## C₂₆H₂₈CdN₄O₈(101̄) slab [P1̄, triclinic], outermost layer H (out of HO), subsurface H (out of CH₃), C, CH, C (out of CH), H (out of CH), C, CH₂ (out of CH₃), O, H, CH, O (out of HO) and CH₄N, from the bulk band edges
r²SCAN+rVV10 results
electron affinity (EA): 2.6 eV

## ordered BeTe₀.₇₅Se₀.₂₅(001) slab [P4̄m2, tetragonal], outermost layer a half-occupied layer of Be, subsurface Te, Be, Te, Be and Te, from the bulk band edges
HSE06 results
electron affinity (EA): 2.9 eV

## Cs₃AlTe₃(101̄) slab [P2₁/c, monoclinic], outermost layer Te, subsurface Cs, Cs, Cs and Al, from the bulk band edges
HSE06 results
electron affinity (EA): 1.1 eV

## ilmenite MgSnO₃(0001) slab, outermost layer Mg, subsurface 3 O, from the bulk band edges
r2SCAN results
electron affinity (EA): 2.7 eV

## Ba2TbNbO6 [I4/m], (001) surface, ending in O over 2 Ba, from the bulk band edges
HSE06 results
remark: 4f levels left out
electron affinity (EA): 0.2 eV

## Ca₂MgSi₂O₇(100) slab [P2₁/c, monoclinic], outermost layer a half-occupied layer of O, subsurface Ca, from the bulk band edges
HSE06 results
electron affinity (EA): 0.8 eV

## SrAgAs(101̄1) slab [P6₃/mmc, hexagonal], outermost layer a half-occupied layer of Sr, subsurface Ag, from the bulk band edges
r2SCAN results
electron affinity (EA): 2.3 eV

## BaGeF₆(101̄0) slab [R3̄m, rhombohedral], outermost layer F (out of 3 F), subsurface 2 F (out of 3 F) and BaGe, from the bulk band edges
HSE06 results
electron affinity (EA): 2.2 eV

## Pb₂Ti₄O₉F₂(010) slab [C2/m, monoclinic], outermost layer Pb₂Ti₄O₉F₂, subsurface Pb₂Ti₄O₉F₂, from the bulk band edges
r2SCAN results
electron affinity (EA): 3.5 eV

## As2SeS2 [P21/c], (101) surface, ending in AsSeS over As2S2, from the bulk band edges
HSE06 results
electron affinity (EA): 4.4 eV

## Ba₂LaMoO₆(111̄) slab [C2/m, monoclinic], outermost layer O, subsurface LaMoO₂, from the bulk band edges
HSE06 results
electron affinity (EA): 2.5 eV

## Sr₃AlO₄F(112) slab [I4/mcm, tetragonal], outermost layer a half-occupied layer of Sr₄O₂, subsurface 2 O, from the bulk band edges
HSE06 results
electron affinity (EA): -2.3 eV

## MgZn₂BeO₄(102) slab [I4̄2m, tetragonal], outermost layer O, subsurface MgZn₂BeO₂, from the bulk band edges
r2SCAN results
electron affinity (EA): 3.4 eV

## cubic inverse perovskite Ca₃SiO(100) slab, outermost layer a half-occupied layer of Ca₂O, subsurface CaSi, from the bulk band edges
HSE06 results
remark: The ionisation energy lies outside the usual range, so it may be wrong
electron affinity (EA): 1.1 eV

## TlLuSe₂(0001) slab [R3̄m, rhombohedral], outermost layer a half-occupied layer of Tl, subsurface Se, from the bulk band edges
r²SCAN+rVV10 results
electron affinity (EA): 2.4 eV

## ZrMo₂O₈(110) slab [C2/c, monoclinic], outermost layer O, subsurface a half-occupied layer of Mo, O, O, 2 O and MoO, from the bulk band edges
r2SCAN results
electron affinity (EA): 6.5 eV

## CaO₂(111) slab [C2/c, monoclinic], outermost layer O, subsurface Ca, O and O, from the bulk band edges
r2SCAN results
electron affinity (EA): 0.9 eV

## SnGe2Si [I-42d], (101) surface, ending in half a plane of Ge over Sn, from the bulk band edges
HSE06 results
electron affinity (EA): 3.6 eV

## CaMg₅As₄(0001) slab [P3̄m1, trigonal], outermost layer a half-occupied layer of Mg, subsurface As, from the bulk band edges
r2SCAN results
electron affinity (EA): 2.3 eV

## Pb₂MoO₅(001) slab [C2/m, monoclinic], outermost layer O, subsurface Mo, from the bulk band edges
HSE06 results
electron affinity (EA): 4.0 eV

## TeSeO₄(150) slab [Cc, monoclinic], outermost layer Se, subsurface O, from the bulk band edges
r2SCAN results
electron affinity (EA): 3.5 eV

## YAgTeS(101̄1) slab [R3̄m, rhombohedral], outermost layer Te, subsurface Ag, from the bulk band edges
HSE06 results
electron affinity (EA): 3.5 eV

## delta-GeS₂(101) slab, outermost layer S, subsurface S and Ge, from the bulk band edges
HSE06 results
electron affinity (EA): 3.7 eV

## Sb2O3 [Pccn], (110) surface, ending in Sb over O, from the bulk band edges
r2SCAN results
electron affinity (EA): 2.6 eV

## Li₂Ta₄O₁₁(101̄4) slab [R3̄c, rhombohedral], outermost layer O (out of TaO₂), subsurface Li, TaO (out of TaO₂) and O, from the bulk band edges
HSE06 results
electron affinity (EA): 2.0 eV

## HfTi₂Pd₄Sb₄(101) slab [I4̄2m, tetragonal], outermost layer Pd, subsurface TiSb, from the bulk band edges
r2SCAN results
electron affinity (EA): 3.7 eV

## CuRhSiS4 [Imma], (101) surface, ending in Cu over 3 S, from the bulk band edges
HSE06 results
electron affinity (EA): 4.7 eV

## Be2SnGeP4 [I-4], (101) surface, ending in half a plane of P over Be, from the bulk band edges
HSE06 results
electron affinity (EA): 3.5 eV

## Sr₈RhSi₂O₁₄(001) slab [C2, monoclinic], outermost layer SrO, subsurface O, from the bulk band edges
HSE06 results
electron affinity (EA): 2.4 eV

## Y₂As₄O₉(010) slab [P1̄, triclinic], outermost layer O, subsurface Y, from the bulk band edges
HSE06 results
electron affinity (EA): 2.1 eV

## GeAs₄Se₇(101̄2) slab [P3̄m1, trigonal], outermost layer Se, subsurface AsSe, from the bulk band edges
HSE06 results
electron affinity (EA): 4.4 eV

## SrTiO₃(011) slab [Imma, orthorhombic], outermost layer SrO (out of SrO₂), subsurface O, from the bulk band edges
r2SCAN results
electron affinity (EA): 2.8 eV
lab value: SrTiO3 (perovskite, Pm-3m): electron affinity 4.1 eV (single crystal)